1. Sc2Zr3C4 in No. 12: DFT (PBEsol) cell volume per atom 14 Å3/atom
2. Ti3VN4 in No. 65, neutral antisite vanadium on the Ti sublattice (site 1 of 2), 32-atom supercell, referenced to the pure elements: mBEEF (remark: doubtful: it includes the strain energy of another functional's geometry) E_form 1.6 eV
3. NbPt7 in No. 2: r2SCAN meta-GGA cell volume per atom 15 Å3/atom
4. Y4ScAs5 in I4/m: BEEF-vdW average DOS within approximately ±0.4 eV of the Fermi level 0.121 states/eV per atom
5. ScIn3Al3N7 in Cm: r2SCAN meta-GGA ΔHf -1.0 eV/atom
6. RhAgF6 in No. 148, Pb_Ag, 1 out of 4: DFT (PBEsol) substitution energy -3.6 eV
7. La3Si2C2 (100) in No. 139, 5.7 Å thick film: DFT (PBEsol) work function 3.3 eV
8. La6AuAg in No. 12, Cu_Ag, 1 out of 4: HSE06 hybrid DFT substitution energy 0.1 eV
9. WMoSe4 in No. 187, Mo_i (q = 0), calculated in a cell of 24 atoms: r2SCAN meta-GGA (remark: doubtful: the moment doesn't fit the electron count, so bands are partly filled on this k-mesh) computed width of the largest electronic gap close to EF 0.231 eV, computed HOMO-LUMO gap 0.000 eV; vs experiment: Mo0.5W0.5Se2 (monolayer, P63/mmc): optical gap = 1.63 eV (monolayer, 12 K, photoluminescence)
10. MgSc2Pd3 (10-10) in No. 164, 11.9 Å thick film: vdW-DF3-opt1 work function 3.8 eV
11. argutite (GeO2), Ni_Ge, 1 out of 16: HSE06 hybrid DFT (remark: doubtful: it includes the strain energy of another functional's geometry) substitution energy 3.5 eV
12. B4PAs2Sb in No. 160, Va_As (q = 0) (site 1 of 2), 32-atom supercell, referenced to the pure elements: MACE-MPA-0 (machine-learned potential) (remark: doubtful: the cell, or its vacuum, may be too small for this result) E_form 2.8 eV
13. IrNiGe2 in No. 26, Va_Ge (q = 0) (next to 2 Ge, 2 Ir and 4 Ni), calculated in a cell of 32 atoms: rev-vdW-DF2 average DOS within approximately ±0.4 eV of the Fermi level 0.433 states/eV per atom
14. GeSi7 in C2/m: GFN1-xTB (tight binding) (remark: doubtful) average DOS within approximately ±0.4 eV of the Fermi level 0.732 states/eV per atom
15. A15 V3Pt, Hf_V, 1 out of 24: DFT-LDA average DOS within approximately ±0.4 eV of the Fermi level 1.210 states/eV per atom
16. NbAu2Ag (11-20) in No. 160, 7.3 Å thick film: HSE06 hybrid DFT average DOS within approximately ±0.2 eV of the Fermi level 0.379 states/eV per atom
17. CoCuIn3 in No. 156: r2SCAN meta-GGA ΔHf 0.0 eV/atom
18. MoNiAu2 in P4mm: HSE06 hybrid DFT (remark: doubtful: it includes the strain energy of another functional's geometry) ΔHf 0.2 eV/atom
19. TiRu4NiAl2 in R-3m, neutral Ru vacancy (14-fold site), 32-atom cell: HSE06 hybrid DFT average DOS within approximately ±0.4 eV of the Fermi level 0.412 states/eV per atom
20. chalcopyrite CdGeP2 in I-42d: HSE06 hybrid DFT computed width of the largest electronic gap close to EF 1.671 eV, computed HOMO-LUMO gap 1.671 eV; vs experiment: band gap = 1.8 eV
21. Hf2ZrIn3, (010)-oriented film, approximately 13 Å in thickness, {110}-oriented in the parent tetragonal frame, tin in place of the outermost indium: DFT (PBEsol) avg. NN distance rNN 3.082 Å, thickness excluding van der Waals radii 11.22 Å, first-neighbor distance from a substitutional site to the film's host atoms 3.100 Å
22. Nb5Se4 in No. 87, Y_Nb (7-fold site), 1 out of 15: optB88-vdW (remark: doubtful: it includes the strain energy of another functional's geometry) substitution energy -1.4 eV
23. NiAu4Cu3Sn4 in No. 47, Sn_Cu (q = 0) (site 3 of 3), 24-atom supercell, referenced to the pure elements: SG4 (remark: doubtful: it includes the strain energy of another functional's geometry) E_form 0.7 eV
24. Ga2AlPAs2 in Imm2: DFT-LDA hole effective mass (harmonic mean over directions) 0.172 m₀
25. 1T-SnS2, Zr_Sn, 1 out of 9: DD-RSH-CAM computed width of the largest electronic gap close to EF 2.301 eV, computed HOMO-LUMO gap 2.301 eV; vs experiment: undoped SnS2 (2H polytype, hexagonal layered, P-3m1): band gap = 2.48 eV (single crystal, 0 K, FTIR optical absorption)
26. Ga4Al4Te3Se5 in P3m1, neutral Te vacancy (site 2 of 3), 48-atom cell, from the pure elements: r2SCAN+D3(BJ) E_form 2.2 eV
27. Mn3SnN in No. 63: DFT (PBEsol) cell volume per atom 12 Å3/atom
28. CoCuSnBi (11-20) in No. 156, 6.1 Å thick film: HSE12 (remark: doubtful: it includes the strain energy of another functional's geometry) surface energy σ 1.1 J/m²
29. Pt5Ag3 in Cm, neutral Pt vacancy (site 3 of 3), 32-atom cell, Pt-rich: r2SCAN meta-GGA E_form 1.4 eV
30. Ta3NbNi16Al4 in No. 215: HSE06 hybrid DFT ΔHf -0.2 eV/atom
31. Zr4TaN4 in No. 87, Ta_Zr (q = 0), 36-atom supercell, referenced to the pure elements: MACE-MPA-0 (machine-learned potential) E_form 1.2 eV
32. Pt5Ni3Ge7Si in No. 6: r2SCAN meta-GGA average DOS within approximately ±0.4 eV of the Fermi level 0.299 states/eV per atom